| Formula | Space group | Case | Functional | Remark | Magnetic moment [μ_B/atom] | lab value |
|---|---|---|---|---|---|---|
| Ba2Mg4CoPt | Amm2 | 1 + 1 superlattice | LDA (VWN) | - | 0.00 | - |
| Fe3Ge | #223 | - | LDA | - | 1.50 | Fe3Ge (P63/mmc): net moment = 1.5 μB/atom (by magnetisation measurements) |
| LuScMn2Ru2Si2Ge2 | #3 | 2 + 2 superlattice | r2SCAN | - | 0.58 | - |
| TiMnCoGa | #216 | - | r2SCAN | doubtful | 0.93 | - |
| Ta3FeNi | Cmmm | 1 + 1 superlattice | LDA | - | 0.24 | - |
| VSe2 | R3m | - | r2SCAN+D3(BJ) | - | 0.35 | - |
| Ir2Co3 | I4/mmm | - | vdW-DF-cx | - | 0.65 | - |
| BaEuZn4Si3Ge | #38 | 1 + 1 superlattice | PBEsol | - | 0.69 | - |
| DyCuOSe | P4/nmm | - | r2SCAN+SOC | - | 1.23 | - |
| LaCeCu2Si2 | #187 | 2 + 2 superlattice | PBEsol | - | 0.13 | - |
| Y2Co3RuSi4 | P-4m2 | - | PBEsol | - | 0.02 | - |
| Mg2Cd2CoCu3 | #99 | 1 + 1 superlattice | r2SCAN | - | 0.19 | - |
| zircon-type LuCrO4 | - | - | PBEsol | - | 0.17 | - |
| Lu2MnNi2 | #71 | - | PBEsol | - | 0.65 | - |
| Gd4BiSbO4 | #59 | 2 + 2 superlattice | r2SCAN | - | 2.80 | - |
| Cs2MoI3Br3 | #164 | 2 + 2 superlattice | MS-PBEl | - | 0.22 | - |